Calculations on Ca2ScNbO6 (R-3, #148) with DFT (PBEsol) yield an electron effective mass of 0.90 m_e.
With hybrid DFT (HSE06), we obtain for SbSeO (I4/mmm) a calculated band gap of 0.5 eV.
With DFT (r2SCAN), we obtain for Ag2HgGeTe4 (I-42m, #121) (remark: without LO-TO splitting) a highest zone-center phonon of 218 cm-1.
With optB86b-vdW, we obtain for fluorite-type PtSn2 (+2% biaxial strain in the (111) plane) a volume of 23 Å³/atom. Experimentally, unstrained PtSn2 (Fm-3m) has a volume of 22.25 Å³/atom (diffraction).
Calculations on Mg3Hf2 (R-3m) with hybrid DFT (HSE06) yield a lowest optical phonon at the zone centre (negative if imaginary) of 61.61 cm⁻¹.
Calculations on Mo5Sn (Cmmm, #65) (on the lattice of Ta5Sn) with hybrid DFT (HSE06) yield a calculated band gap of 0.0 eV.
Calculations on Sr2CAs2ClBr (Cm, #8) (-1.5% uniaxial strain along [010]) with hybrid DFT (HSE06) yield a calculated smallest direct gap of 1.956 eV, an energy relative to the unstrained cell of 0.361 meV/atom and a uniaxial stress, positive in tension of -0.253 GPa.
Calculations on Ag2SnTeO6 (R3, #146) with MACE-MPA-0 (machine-learned potential) (remark: without LO-TO splitting) yield a highest zone-center phonon of 591 cm-1.
With r2SCAN+D4, we obtain for BiAlF6 (R-3) (at 16 GPa) a calculated smallest direct gap of 5.859 eV.
With DFT (r2SCAN), we obtain for SrAu2GaSn (Imm2) a formation energy of -0.6 eV/atom.
With DFT (r2SCAN), we obtain for BaTiAs2O8 (P-3m1, #164) a volume of 15 Å³/atom.
With hybrid DFT (HSE06), we obtain for RhIn2 (P4/mmm, #123) (remark: doubtful: it includes the strain energy of another functional's geometry) a formation energy of -0.5 eV/atom.
Calculations on Sr2Zn2Sb2O (P63/mmc, #194) with PET-OMAD-S (machine-learned potential) yield a bulk modulus of 53 GPa.
With DFT (LDA), we obtain for ZrRu2Sn (Fm-3m, #225) (+0.5% biaxial strain in the (001) plane) a density of states within about 0.2 eV of the Fermi level of 0.120 states/eV per atom.
Calculations on In4GeSb2Se (I-42m) (on the lattice of In4GeSb2Te) with CAM-B3LYP yield a calculated band gap of 2.0 eV.
With HISS, we obtain for ZnIn2SnN4 (I-4) (on the lattice of ZnGa2SnN4) a calculated band gap of 2.2 eV.
With hybrid DFT (HSE06), we obtain for BaLi2SiTe3Se (Cm) a calculated smallest direct gap of 1.659 eV and a hole mass (harmonic mean over directions) of 0.558 m_e.
Calculations on ordered Sc0.2Al0.8N (I-4m2, #119) with DFT (PBEsol) (remark: doubtful) yield a hole mass (harmonic mean over directions) of 1.303 m_e.
With DFT (LDA), we obtain for MgAg2GeSe4 (I-42m, #121) a volume of 24 Å³/atom.
Calculations on ZrTaNb2N4 (Pmm2, #25) with WC yield a density of states within about 0.2 eV of the Fermi level of 0.354 states/eV per atom.
With hybrid DFT (HSE06), we obtain for RuRhP (F-43m, #216) a volume of 14 Å³/atom.
With DFT (r2SCAN), we obtain for MnCoIrSn (Pmmm, #47) (remark: doubtful: it relaxed to a cell whose proportions differ from the given one's by over 8%) a lowest optical phonon at the zone centre (negative if imaginary) of 92.17 cm⁻¹.
With DFT (r2SCAN), we obtain for Zn2MgO3 (P-3m1, #164) a calculated smallest direct gap of 2.580 eV. In the lab, Zn2MgO3 (alloy, P63mc) shows a band gap of 3.99 eV (film, optical transmission).
Calculations on rhombohedral molybdenum disulphide (+1.5% uniaxial strain along [11-20]) with GFN1-xTB (tight binding) (remark: doubtful: it relaxed to a cell whose proportions differ from the given one's by over 8%) yield an energy relative to the unstrained cell of 1.626 meV/atom and a uniaxial stress, positive in tension of 1.929 GPa.